DFT results

Crystal & Space group & Case & Theory & Remark & Result & measured \\
\hline
Hf2Ti2CN2 & Imm2, #44 & - & r²SCAN & - & density of states within about 0.2 eV of the Fermi level 0.523 states/eV per atom & - \\
Na4BaBi2 & R-3m & - & r²SCAN & - & hole mass (harmonic mean over directions) 0.479 m_e & - \\
ZrPdGeSi & Pmn21, #31 & - & vdW-DF-cx & - & density of states within about 0.2 eV of the Fermi level 0.240 states/eV per atom & - \\
ZrHf2O6 & Cm & - & r²SCAN & - & volume 13.1 Å³ per atom & - \\
LaPtSb & F-43m, #216 & in the LaNiSb lattice & HSEsol & - & theoretical band gap 1.07 eV & - \\
CuAgIn2Se2Te2 & P1, #1 & - & LDA & doubtful: it includes the strain energy of another functional's geometry & formation energy -0.27 eV per atom & - \\
RuIr & Pmma & - & HSEsol & - & theoretical band gap 0.00 eV & - \\
Ti4GaN2S & P-6m2 & on the lattice of Ti4GaC2S & r²SCAN & - & density of states within about 0.2 eV of the Fermi level 0.535 states/eV per atom & - \\
Ta2W2Cu & I4/mmm & - & MACE-MPA-0 (machine-learned potential) & - & formation energy 0.08 eV per atom & - \\
Cs2AuCl & P4/mmm, #123 & - & DD-RSH-CAM & - & theoretical band gap 3.15 eV & - \\
HfRuI6 & P-31m, #162 & - & LDA & - & electron effective mass 1.17 electron masses & - \\
CeFeGe3 & I4mm, #107 & -1% strain applied along the [001] axis & EV93 & doubtful: the average over energy may be far from the value at the Fermi level itself, and can even change the other way & density of states within about 0.2 eV of the Fermi level 1.042 states/eV per atom & - \\
rock-salt indium phosphide & Fm-3m, #225 & (110) in-plane biaxial strain of +1% & CHGNet 0.3.0 (machine-learned potential) & - & energy relative to the unstrained cell 1.403 meV/atom; mean in-plane stress, positive in tension 1.078 GPa & - \\
Ni3RhAl6 & Amm2 & - & LDA & doubtful: it includes the strain energy of another functional's geometry & formation energy -0.62 eV per atom & - \\
Zr3IrNi2Zn3 & P-62m, #189 & - & HSE06 & - & theoretical band gap 0.00 eV & - \\
Ba2LaZrO6 & C2/m, #12 & -0.8% strain applied along the [010] axis & optB86b-vdW & - & density of states within about 0.2 eV of the Fermi level 1.065 states/eV per atom & - \\
Ti2W3N5 & P-6m2, #187 & - & LDA & - & theoretical band gap 0.00 eV & - \\
NaLaYAg & P4mm & - & optPBE-vdW & without LO-TO splitting & highest zone-center phonon 167 cm⁻¹ & - \\
Ti2N2O & I4/mmm, #139 & - & HSE06 & - & bulk modulus 190 GPa & - \\
Cu3Au-type NbIr3 & - & +2% strain applied along the [111] axis & HSE06 & - & lowest optical phonon at the zone centre (negative if imaginary) 129.8 cm⁻¹ & - \\
ilmenite-type magnesium metagermanate & - & - & LDA & - & volume 9.5 Å³ per atom & volume = 9.67 Å³/atom (diffraction) \\
La4Pt4SbP3 & Imm2 & on the lattice of La4Pt4SbAs3 & r2SCAN-L & - & density of states within about 0.4 eV of the Fermi level 0.377 states/eV per atom & - \\
Cd4HgSe5 & R3m, #160 & - & PBEsol & - & lowest optical phonon at the zone centre (negative if imaginary) 19.86 cm⁻¹ & - \\
TiWCrC3 & P3m1, #156 & in the TiWTaC3 lattice & PBEsol & - & magnetic moment 0.32 μB per atom & - \\